| crystal | space group | system | observed | theory | remark | result |
|---|---|---|---|---|---|---|
| MgZn3O4 | I-42m | +1% uniaxial strain along [100] | MgZn3O4 (alloy, P63mc): band gap = 3.83 eV (film, optical absorption) | DFT-HSE06 | - | calculated E_g (direct) 3.036 eV |
| cubic perovskite SrSiO3 | - | -2.4% uniaxial strain along [110] | - | WC | - | calculated E_g (direct) 3.675 eV |
| In3SiCN3 | Pm, #6 | - | - | DFT-HSE06 | - | calculated E_g (direct) 1.855 eV |
| Li3PTe4 | P-43m, #215 | - | - | DFT-HSE06 | - | calculated E_g (direct) 1.926 eV; hole eff. mass (directional harmonic avg.) 1.353 m₀; polycrystalline shear modulus in the Voigt-Reuss-Hill approximation 3.49 GPa; polycrystalline Young's modulus (Hill) 8.98 GPa; elastic stiffness coefficient c11 15.31 GPa; elastic stiffness coefficient c12 2.89 GPa |
| γ-Mg2SiO4 | - | - | Mg2SiO4 (Pnma): optical gap = 8.4 eV (optical absorption and reflectivity) | DD-RSH-CAM | - | calculated E_g (direct) 9.217 eV |
| ordered Mg0.75Zn0.25O | Imm2, #44 | at 8 GPa | - | mBJ | - | calculated E_g (direct) 4.991 eV |
| BaHBrCl | Pm | -0.5% biaxial strain in the (001) plane | - | DFT-HSE06 | - | calculated E_g (direct) 6.381 eV |
| SrMgS2O8 | R-3 | +1.5% biaxial strain in the (0001) plane | - | DFT-HSE06 | - | calculated E_g (direct) 8.043 eV; ΔE vs. the undeformed cell 2.028 meV/atom; mean in-plane stress σ_∥ (positive = tensile) 1.768 GPa |
| Y2CBr2 | R-3m, #166 | +1.2% shear strain between [11-20] and [0001] | - | DD-RSH-CAM | - | calculated E_g (direct) 1.937 eV |
| Sn3C5 | P-43m, #215 | - | - | DFT-HSE06 | doubtful | calculated E_g (direct) 0.954 eV |
| Bi4SOSe2Cl4 | Cm, #8 | - | - | DFT (LDA) | - | calculated E_g (direct) 1.596 eV |
| half-Heusler TaRhSn | - | - | - | QSGW | - | calculated E_g (direct) 2.103 eV |
| Bi3SbO2Te4 | Cm | - | - | HISS+SOC | - | calculated E_g (direct) 0.485 eV |
| Mg2ZnO3 | Immm, #71 | - | - | TASK | - | calculated E_g (direct) 5.577 eV |
| monoclinic Ag2CO3 | - | at 2.5 GPa | - | CAM-B3LYP | - | calculated E_g (direct) 6.063 eV |
| Rb4AuCl3 | Pm-3m, #221 | - | - | PBEsol0 | - | calculated E_g (direct) 5.024 eV |
| Sr4B2O6BrCl | P3m1 | - | - | optB88-vdW | - | calculated E_g (direct) 3.079 eV |
| K4H2ClBr | P2/m, #10 | at 8 GPa | - | Hartree-Fock | - | calculated E_g (direct) 12.57 eV |
| MgHgSn2As3P | P1, #1 | +2.25% biaxial strain in the (001) plane | - | DFT-HSE06 | - | calculated E_g (direct) 0.484 eV; ΔE vs. the undeformed cell 6.187 meV/atom; mean in-plane stress σ_∥ (positive = tensile) 1.596 GPa |
| 3R-MoS2 | R3m, #160 | - | - | GAM | - | calculated E_g (direct) 1.692 eV |
| BeZn2CdS4 | P-42m, #111 | - | - | GW (G0W0 from r2SCAN) | - | calculated E_g (direct) 3.592 eV |
| InAl5PAs5 | Pmm2, #25 | at 8 GPa | - | DFT (LDA) | - | calculated E_g (direct) 1.137 eV |
| Si2CSn | Fmm2, #42 | +3% biaxial strain in the (010) plane | - | DFT-HSE06 | - | calculated E_g (direct) 0.258 eV; ΔE vs. the undeformed cell 23.84 meV/atom; mean in-plane stress σ_∥ (positive = tensile) 6.513 GPa |
| Y2H2SeS3 | Pm, #6 | +1.5% uniaxial strain along [010], other dimensions held | - | rVV10 | - | calculated E_g (direct) 2.236 eV |